Calculated properties

Calculations on InGaS2 [P-3m1] (-1.5% biaxial strain in the (0001) plane) with PBE yield a calculated VBM–CBM gap of 1.31 eV.
Calculations on orthorhombic GaInPSb [Pmm2] ((001) in-plane biaxial strain of -2%) with PBE (remark: without LO-TO splitting) yield an ω$_{max}$(Γ) of 298 1/cm.
Calculations on triclinic RbKAs$_{2}$F$_{12}$ [P-1] ((001) in-plane biaxial strain of -1.6%) with MACE-MPA-0 (machine-learned potential) yield a mean atomic volume of 16.2 A^3/atom.
Measurements on SiO2 (P41212) find a bulk modulus of 11.5 GPa (single crystal, X-ray diffraction under pressure). Calculations on α-cristobalite SiO2 [P41212] with PET-OMAD-S (machine-learned potential) yield a bulk modulus of 12 GPa.